1. rhombohedral GeSe [R3m], sheet, 2 layers: HSE computed band gap 1.42 eV [experiment: GeSe (Pnma): band gap = 1.26 eV (nanostructure, 4 layers, diffuse reflectance)]
2. In₂MnFeO₆ [P6̄m2], Cl_O defect (next to 1 Fe and 3 In), 16.7% Cl substitution: GGA-PBE (remark: not the ground state) mean distance from the doped site to its 4 nearest neighbours 2.837 Å
3. Fe₄CoPt₂Ni [Amm2]: PET-OMat-S (machine-learned potential) shear modulus (Hill average) 112.4 GPa, Young's modulus (Hill average) 299.4 GPa
4. delta1-molybdenum mononitride, (112̄0) face, 4.3 Å thick: r²SCAN density of states within about 0.2 eV of the Fermi level 0.695 states/eV per atom
5. HfSSe [Cm], sheet, 1 layer: GLLB-SC (remark: doubtful) mean electron mass 0.42 electron masses
6. zinc blende gallium nitride, C_N defect, on 1 of 16 sublattice sites: GGA-PBEsol (remark: doubtful) substitution energy 3.64 eV
7. WMo₂Se₆ [Cm], 2D sheet, thickness 1 layer: LDA ionization potential 5.59 eV
8. ScYN₂ [P4/mmm], (110) face, 7.0 Å thick: GGA-PBEsol ionization potential 3.17 eV
9. Pd₆AlBBi [P6̄], Va_Pd⁰ defect (8-fold site), periodic cell with 27 atoms: GGA-PBEsol density of states within about 0.4 eV of the Fermi level 0.358 states/eV per atom
10. Re₂CrMoO₁₂, 2D sheet: RPBE density of states within about 0.4 eV of the Fermi level 0.144 states/eV per atom, spin polarisation near the Fermi level 15.13 %, largest spin moment on one atom 0.886 μB, energy of mixing from ReMoO6 and ReCrO6 as such sheets -16.64 meV/atom
11. body-centered cubic niobium, (111) face, 5.6 Å thick: LDA computed band gap 0.00 eV [experiment: bulk Nb (Im-3m): band gap = 0 eV (a metal, no gap)]
12. Li₂GaPTe [P4/mmm], Se_P defect, on 1 of 5 sublattice sites: GGA-PBE density of states within about 0.4 eV of the Fermi level 0.235 states/eV per atom
13. matlockite-type BaFCl [P4/nmm], S_Cl defect, on 1 of 8 sublattice sites: GGA-PBE computed widest gap near the Fermi level 3.871 eV, computed gap between filled and empty levels 0.508 eV
14. ordered In₀.₂₅Ga₀.₂₅Al₀.₅N [I4̄], Va_Ga⁰ defect, periodic cell with 40 atoms: r2SCAN+D3(BJ) net spin moment of the cell 3 μB, largest spin moment on one atom 0.474 μB
15. W₂MoGeSi₅ [Cm], Mo_W⁰ defect (next to 3 Ge and 7 Si), supercell size: 27 atoms, reference: pure elements: MACE-MPA-0 (machine-learned potential) defect formation energy -0.47 eV
16. ordered In₀.₄Al₀.₆P₀.₈As₀.₂ [R3m], Sn_In defect (next to 4 P), on 1 of 8 sublattice sites: r²SCAN lattice constant a 4.019 Å, lattice constant c 49.19 Å, mean distance from the doped site to its 4 nearest neighbours 2.535 Å, change in volume per atom -0.054 %
17. Y₆Sc₆In₃Si₂N₁₃ [P1], far configuration: LDA largest spin moment on one atom 0.000 μB
18. sodium tantalate (NaTaO₃) [R3c]: GGA-PBE volume 12.1 Å³ per atom [experiment: NaTaO3 (Pnma): volume = 12.54 Å³/atom (diffraction)]
19. LaRhSi3 [I4mm], (100) surface, 10.6 Å film: r²SCAN density of states within about 0.2 eV of the Fermi level 0.346 states/eV per atom
20. W₃Ge₂Si₄ [C2/m]: MACE-MPA-0 (machine-learned potential) shear modulus (Hill average) 177.1 GPa, Young's modulus (Hill average) 433.3 GPa, Poisson's ratio (Hill average) 0.223, longitudinal speed of sound in a polycrystal 6.846 km/s, transverse speed of sound in a polycrystal 4.087 km/s, elastic Debye temperature 557.7 K
21. TiGeO₄ [Cmmm], (010) face, 9.6 Å thick: GGA-PBEsol electron affinity 6.69 eV
22. NbMoPd₂Si₂ [Pmn2₁]: GGA-PBE density of states within about 0.4 eV of the Fermi level 0.577 states/eV per atom
23. ordered GeS₀.₅Se₀.₅ [Pmn2₁], As_S defect, 25% As substitution: rev-vdW-DF2 lattice constant a 3.741 Å, lattice constant b 10.58 Å, lattice constant c 4.500 Å, mean distance from the doped site to its 3 nearest neighbours 2.568 Å, change in volume per atom -0.074 %
24. Mo₂P₂O [R3̄m], (0001) face, 6.2 Å thick: r²SCAN (remark: doubtful: it includes the strain energy of another functional's geometry) surface energy 0.90 J/m²
25. beta-silicon nitride, (0001) face, 7.3 Å thick: GGA-PBE ionization potential 5.76 eV
26. silicon diselenide (SiSe₂) [Ibam], Cl_Se defect, 6.25% Cl substitution: GGA-PBEsol computed widest gap near the Fermi level 1.074 eV, computed gap between filled and empty levels 0.000 eV [experiment: undoped SiSe2 (phase not stated): band gap = 2.4 eV]
27. Ca₄In₂N [I4₁/amd], Se_N defect, on 1 of 4 sublattice sites: PET-OMAD-S (machine-learned potential) substitution energy -0.14 eV
28. Zn₆SeTe₅ [C2], (100) face, 19.1 Å thick: GGA-PBEsol mean distance to the nearest neighbour 2.541 Å, distance between the film's outermost nuclei 17.40 Å, shortest distance between two atoms 2.396 Å
29. BiTaS₂Se₂ [Cm], 2D sheet, thickness 1 layer: PBE+D3(BJ) cleavage energy 0.42 J/m²
30. ordered Si₀.₇₅Ge₀.₂₅PBr [C2]: GGA-PBE (remark: doubtful: it includes the strain energy of another functional's geometry) energy of mixing from SiPBr and GePBr in the Ima2 structure -10.82 meV/atom
31. Ge₅Sn [I4̄m2], (100) face, 4.1 Å film with H-terminated surfaces: GGA-PBEsol electron affinity 3.44 eV
32. NiCu [C2/m], (110) surface, 7.1 Å film: GGA-PBEsol mean distance to the nearest neighbour 2.379 Å, distance between the film's outermost nuclei 6.163 Å, shortest distance between two atoms 2.322 Å